r²SCAN gives ZrN in P63/mmc (remark: without LO-TO splitting) a highest Γ-point phonon frequency of 623 1/cm.
MACE-MPA-0 (machine-learned potential) gives Sn4Si3C in P3m1 (+0.75% biaxial strain in the (0001) plane) (remark: without LO-TO splitting) a highest Γ-point phonon frequency of 453 1/cm.
r²SCAN predicts that Ge₆S₂Te₃Se in Cm (remark: doubtful: it relaxed to a cell whose proportions differ from the given one's by over 8%; without LO-TO splitting) has a highest Γ-point phonon frequency of 257 1/cm.
optPBE-vdW predicts that MgScPtZn in F4̄3m (remark: without LO-TO splitting) has a highest Γ-point phonon frequency of 258 1/cm.
HSE06+D3(BJ) gives Pt₃SSe₂Te₃ in P3m1 (remark: without LO-TO splitting) a highest Γ-point phonon frequency of 299 1/cm.
PET-OMat-S (machine-learned potential) gives WZnAl2 in I-4m2 (-1% biaxial strain in the (001) plane) (remark: without LO-TO splitting) a highest Γ-point phonon frequency of 357 1/cm.
SevenNet-l3i5 (machine-learned potential) gives NiCu2Al in P4/mmm (remark: without LO-TO splitting) a highest Γ-point phonon frequency of 310 1/cm.
PET-OMat-S (machine-learned potential) gives Ag₃Cu in I4/mmm (remark: without LO-TO splitting) a highest Γ-point phonon frequency of 172 1/cm.
SG4 predicts that Pd3In in Pm-3m (remark: without LO-TO splitting) has a highest Γ-point phonon frequency of 206 1/cm.
GGA-PBEsol gives ordered InAs₀.₄Sb₀.₆ in Imm2 (biaxially strained by -3% in the (001) plane) (remark: without LO-TO splitting) a highest Γ-point phonon frequency of 216 1/cm.
rVV10 gives AgBiOSe in P4/nmm (remark: without LO-TO splitting) a highest Γ-point phonon frequency of 380 1/cm.
rVV10 predicts that SnPtS₂Te₂ in P3m1 (biaxially strained by +1% in the (0001) plane) (remark: doubtful: it relaxed to a cell whose proportions differ from the given one's by over 8%; without LO-TO splitting) has a highest Γ-point phonon frequency of 248 1/cm.
r²SCAN gives zinc-blende aluminum nitride (remark: without LO-TO splitting) a highest Γ-point phonon frequency of 664 1/cm. In the lab, AlN (F-43m) shows a highest zone-centre phonon of 646 cm⁻¹ (film, infrared spectroscopic ellipsometry).
PET-OMat-S (machine-learned potential) predicts that CaZrBi2 in R-3m (remark: without LO-TO splitting) has a highest Γ-point phonon frequency of 172 1/cm.
vdW-DF2 predicts that ZrSn2 in I4/mcm (remark: without LO-TO splitting) has a highest Γ-point phonon frequency of 202 1/cm.
PET-OMat-S (machine-learned potential) predicts that ordered In₀.₂₅Ga₀.₅Al₀.₂₅Sb in Amm2 (remark: without LO-TO splitting) has a highest Γ-point phonon frequency of 297 1/cm.
GGA-PBEsol gives CdTlGaSe₂Te₂ in C2 (remark: without LO-TO splitting) a highest Γ-point phonon frequency of 238 1/cm.
HSE06 gives Ba₄Zn₃AgGe₄ in I4̄2m (remark: without LO-TO splitting) a highest Γ-point phonon frequency of 166 1/cm.
GGA-PBEsol gives YZn₂Si₂ in C2/m (remark: without LO-TO splitting) a highest Γ-point phonon frequency of 419 1/cm.
PET-OMat-S (machine-learned potential) gives CaZnAsN in P4/nmm (remark: without LO-TO splitting) a highest Γ-point phonon frequency of 713 1/cm.
SevenNet-0 (machine-learned potential) gives MnCo₄Ga₃ in R3̄m ((0001) biaxial strain, ε∥ = -3.6%, ε⊥ = 0) (remark: without LO-TO splitting) a highest Γ-point phonon frequency of 267 1/cm.
rVV10 predicts that Te₄Sb₃AsCl₄ in Cm (remark: without LO-TO splitting) has a highest Γ-point phonon frequency of 197 1/cm.
HISS+SOC gives chalcopyrite CuBSe₂ (biaxially strained by -4.5% in the (100) plane) (remark: without LO-TO splitting) a highest Γ-point phonon frequency of 675 1/cm.
r²SCAN predicts that ordered Ga₀.₂Al₀.₈Sb in I4̄m2 (remark: without LO-TO splitting) has a highest Γ-point phonon frequency of 342 1/cm.